[HSE06] U3O8 [P-62m], started as Amm2: largest on-site spin moment = 0.590 μ_B
[PBEsol] Ni4PtCoW6 [#38]: enthalpy of formation = -0.01 eV/atom
[OFR2] Rh5CrV2 [#38], Amm2 site ordering, fraction of unlike pairs = 100% (remark: not the ground state): computed band gap Eg = 0.00 eV
[DD-RSH-CAM] Cs2K2HgSb2 [R-3m]: computed lowest direct bandgap = 1.917 eV
[PET-OMat-S (machine-learned potential)] MnPdAuFe [#119]: G_Hill = 55.09 GPa, VRH Young's modulus = 129.7 GPa, C11 = 100.5 GPa, C12 = 54.93 GPa, C13 = 35.75 GPa, C33 = 153.2 GPa
[LDA] CoCrCaC2 [#119]: volume = 11.6 A^3/atom
[r2SCANh] MoMnS4Cl [#129]: largest on-site spin moment = 3.885 μ_B
[HSE06] Al2B4As3PSb2 [Cm], +1.5% uniaxial strain along [010]: a-axis lattice constant = 19.28 angstrom, b-axis lattice constant = 3.723 angstrom, unit-cell parameter c = 6.331 angstrom, ρ_calc = 4.608 g/cm³, average nearest-neighbor distance = 2.170 angstrom, min. Sb–1NN distance = 2.246 angstrom
[r2SCAN] Cu2ScHfSi2 [#11], +1.2% equibiaxial strain in (100): longest Cu bond length in the first coordination shell = 3.051 angstrom, out-of-plane strain ε⊥ for the (100) orientation = -0.801 %
[PBEsol] Ni7Nb [#225]: volume = 11.2 A^3/atom
[r2SCAN] Pd5YInAsP [#99]: DOS near EF (about ±0.2 eV) = 0.395 states/eV per atom
[PBEsol] Al5AsSb4 [#82]: enthalpy of formation = -0.17 eV/atom
[HSE06] MoLaN3 [#11], +1% equibiaxial strain in (001): computed band gap Eg = 2.39 eV
[HSE06] GeHfO3 [#221]: absorption edge at α = 10 μm⁻¹ = 3.627 eV, R at 589 nm = 19.43 %, index of refraction n for 589 nm light = 2.577, imaginary refractive index (589 nm) = 0.000, index of refraction n for 193 nm light = 2.236, imaginary refractive index (193 nm) = 1.860
[r2SCAN] Hg4CdZnS2Se4 [#8], +3% equibiaxial strain in (100): longest S bond length in the first coordination shell = 2.623 angstrom, out-of-plane strain ε⊥ for the (100) orientation = -3.208 %
[PET-OMat-S (machine-learned potential)] CoFe3Gd4Si4 [#121]: volume = 18.3 A^3/atom
[r2SCAN] Au3BiSe4 [I-42m]: ρ_calc = 8.372 g/cm³, average nearest-neighbor distance = 2.593 angstrom, a-axis lattice constant = 6.075 angstrom, unit-cell parameter c = 11.99 angstrom, average nearest-neighbor distance at the 4-coordinate Au site = 2.567 angstrom
[MACE-MPA-0 (machine-learned potential)] ReRb2CsO4 [#121]: volume = 22.3 A^3/atom
[r2SCAN] SnGeO4 [Cmmm], -2.4% biaxial strain in the (100) plane: a-axis lattice constant = 6.509 angstrom, b-axis lattice constant = 6.394 angstrom, unit-cell parameter c = 2.977 angstrom, ρ_calc = 6.844 g/cm³, average nearest-neighbor distance = 1.912 angstrom, min. Ge–1NN distance = 1.885 angstrom
[MS0] Mn3Se4 [#176], spin polarization neglected (remark: doubtful: it includes the strain energy of another functional's geometry): E − EFM (FM-initialized reference) = 995.6 meV per Mn atom
[r2SCAN] CdHg5S5Se [P3m1]: lowest optical phonon frequency at Γ (imaginary shown as negative) = 16.18 cm^-1
[PBEsol] In2SnSe [Pmn21]: energy relative to the I-42d ordering = 20.68 meV atom⁻¹
[r2SCAN] AuBaP [#187]: DOS near EF (about ±0.2 eV) = 0.078 states/eV per atom
[GLLB-SC] GaAl3Se6 [#8]: computed band gap Eg = 3.31 eV
[r2SCANh] BeAg2SiTe3S [P1]: absorption edge at α = 10 μm⁻¹ = 2.786 eV, R at 589 nm = 26.26 %, index of refraction n for 589 nm light = 3.102, imaginary refractive index (589 nm) = 0.003, index of refraction n for 193 nm light = 2.076, imaginary refractive index (193 nm) = 2.025
[EAM (force field)] AlCo2W [#225]: lowest optical phonon frequency at Γ (imaginary shown as negative) = 184.8 cm^-1
[SCAN] ZrNbSi2Bi2 [P4mm], +1.2% uniaxial strain along [001] (remark: doubtful): DOS near EF (about ±0.2 eV) = 0.299 states/eV per atom
[MACE-MPA-0 (machine-learned potential)] Nb4Ta3Hf [#65]: volume = 18.8 A^3/atom
[PBEsol] CO2 [#225]: volume = 7.2 A^3/atom [lab value: CO2 (Pa-3): volume = 14.82 Å³/atom (150 K, diffraction)]
[PBEsol+DMFT] 1T-NbS2, at p = 1.5 GPa: max. long-lived d moment (PM state) = 0.143 μ_B, largest equal-time local magnetic moment of any d shell = 1.675 μ_B, ratio of the quasiparticle effective mass to the band mass = 1.109
[r2SCAN] AlFe3Ta2 [#123]: magnetic moment = 0.18 μ_B/atom
[PBEsol+DMFT] NiSb2O6 [#65]: max. long-lived d moment (PM state) = 1.858 μ_B, largest equal-time local magnetic moment of any d shell = 1.898 μ_B